* trigonal Ga5AlN6 (space group P3m1, No. 156), +0.5% uniaxial strain along [11-20]: GFN1-xTB (tight binding) energy relative to the unstrained cell 0.147 meV/atom, uniaxial stress, positive in tension 0.722 GPa
* CdI2-type iridium ditelluride: r²SCAN+rVV10 (remark: doubtful: it includes the strain energy of another functional's geometry) formation energy -0.31 eV/atom
* cubic CeSn3 (space group Pm-3m, No. 221): PET-OMat-S (machine-learned potential) bulk modulus 59 GPa; vs observed: bulk modulus = 55 GPa
* InAlO3 (space group R3c), +1% biaxial strain in the (0001) plane: HSE06@PBE calculated band gap 3.69 eV
* tetragonal AuTa (space group P4/mmm, No. 123): DFT (PBEsol) volume 17.0 Å³/atom
* monoclinic ordered Ga0.5Al0.5 (space group C2/m, No. 12), +3% biaxial strain in the (001) plane, other dimensions held: DFT (r2SCAN) mean distance to the nearest neighbour 2.824 Å, shortest distance from Al to its first shell of neighbours 2.824 Å, longest distance from Al to its first shell of neighbours 3.082 Å
* ZrS2 (space group P42/nmc): DFT (r2SCAN) lattice constant a 4.409 Å, lattice constant c 6.417 Å, density 4.136 g/cm³, mean distance to the nearest neighbour 2.544 Å, shortest distance from Zr to another atom 2.544 Å; vs observed: ZrS2 (hexagonal, P-3m1): density = 3.87 g/cm³
* orthorhombic titanium monosilicide (space group Cmmm, No. 65), -1% uniaxial strain along [010]: DFT (PBEsol) (remark: without LO-TO splitting) highest zone-center phonon frequency 369 cm-1
* trigonal GePbC (space group P3m1, No. 156): DFT (PBEsol) volume 19.2 Å³/atom
* hexagonal Cu3Sn (space group P-6m2, No. 187): DFT (r2SCAN) (remark: doubtful) mean Fermi velocity 8.321 10⁵ m/s
* trigonal Sr3Nb2TiO9 (space group P-3m1, No. 164), -0.75% uniaxial strain along [0001]: MACE-MPA-0 (machine-learned potential) energy relative to the unstrained cell 0.426 meV/atom, uniaxial stress, positive in tension -1.383 GPa
* tetragonal PbHgTe2 (space group P4/mmm, No. 123): DFT (PBEsol) shear modulus (Hill average) 17.07 GPa, Young's modulus (Hill average) 45.72 GPa, elastic constant C11 70.83 GPa, elastic constant C12 47.73 GPa, elastic constant C13 23.44 GPa, elastic constant C33 95.45 GPa
* ordered W0.5Mo0.5Se2, two-dimensional crystal, +0.75% uniaxial strain along a shortest lattice vector: DFT (PBEsol) (remark: doubtful: the k-points may have missed a band edge, or a crossing of bands) ionization energy 5.27 eV
* CdZn4S5 (space group R3m): DFT (PBEsol) formation energy -0.76 eV/atom
* rhombohedral GeCSi6 (space group R3, No. 146), -3% biaxial strain in the (0001) plane, other dimensions held: LAK density of states within about 0.2 eV of the Fermi level 0.118 states/eV per atom
* tetragonal PbMgZr2O6 (space group P4/mmm, No. 123): MACE-MPA-0 (machine-learned potential) volume 14.5 Å³/atom
* cubic ordered Ba0.5Sr0.5ZrO3 (space group Fm-3m, No. 225): SevenNet-0 (machine-learned potential) (remark: without LO-TO splitting) highest zone-center phonon frequency 804 cm-1
* ZnO (space group F-43m): MACE-MPA-0 (machine-learned potential) volume 12.4 Å³/atom; vs observed: ZnO (P63mc): volume = 11.80 Å³/atom (diffraction)
* ScSnSe2I (space group I-4m2), +1% uniaxial strain along [001]: revPBE energy relative to the unstrained cell 0.537 meV/atom, uniaxial stress, positive in tension 0.497 GPa
* trigonal ordered Ge0.75Si0.25 (space group P-3m1, No. 164), -0.8% uniaxial strain along [0001]: DFT (PBE) (remark: doubtful: the gap is so narrow that the bands may be crossed or inverted) calculated band gap 0.14 eV
* hexagonal WO3 (space group P6/mmm): rev-vdW-DF2 calculated smallest direct gap 1.410 eV; vs observed: WO3 (P21/c): smallest direct gap = 3.5 eV (direct optical gap, photoelectrochemical)
* rhombohedral ordered CdS0.5Se0.5 (space group R-3m, No. 166): DFT (LDA) volume 20.2 Å³/atom
* WMoSe2Te2 (space group P-6m2): PBE+D3(BJ) lattice constant a 3.388 Å, lattice constant c 13.21 Å, density 8.766 g/cm³, mean distance to the nearest neighbour 2.630 Å, shortest distance from W to its first shell of neighbours 2.709 Å, longest distance from W to its first shell of neighbours 2.709 Å
* ZnSO4 (space group F-43m): DFT (PBE) (remark: doubtful) hole mass (harmonic mean over directions) 6.143 m_e
* orthorhombic TlTaS3 (space group Pnma, No. 62), +2.25% uniaxial strain along [100]: PBE0@PBE calculated smallest direct gap 2.024 eV; vs observed: unstrained TlTaS3 (chain structure of edge-sharing double octahedra, Pnma): band gap = 0.78 eV (powder, optical measurement)
* trigonal ordered Mg0.25Zn0.75S0.5Se0.5 (space group P3m1, No. 156), +3% uniaxial strain along [1-100]: DFT (PBEsol) lattice constant a 4.002 Å, lattice constant c 12.88 Å, density 4.199 g/cm³, mean distance to the nearest neighbour 2.395 Å, shortest distance from S to its first shell of neighbours 2.329 Å, longest distance from S to its first shell of neighbours 2.451 Å
* B1 aluminum nitride: DFT (PBE) volume 8.5 Å³/atom; vs observed: AlN (P63mc): volume = 10.43 Å³/atom (diffraction)
* rhombohedral ordered Hg0.2Cd0.8S (space group R3m, No. 160): Stillinger-Weber (force field) elastic constant C44 34.49 GPa, Poisson's ratio (Hill average) 0.249, longitudinal speed of sound in a polycrystal 4.565 km/s, transverse speed of sound in a polycrystal 2.638 km/s, elastic Debye temperature 298.6 K
* rhombohedral ordered Mg0.5Zn0.5O (space group R-3m, No. 166), -3% uniaxial strain along [0001]: PET-OMAD-S (machine-learned potential) volume 9.4 Å³/atom
* rock-salt barium oxide: DFT (PBEsol) calculated band gap 2.02 eV; vs observed: band gap = 4.2 eV (single crystal)
* tetragonal Pb3ZrO5 (space group I4/mcm, No. 140): PBE0@PBE calculated band gap 3.25 eV
* rock-salt silver bromide (space group Fm-3m, No. 225), started as rocksalt: r²SCAN+D3(BJ)+SOC formation energy -0.57 eV/atom; vs observed: formation enthalpy = -100.37 kJ/mol (298 K)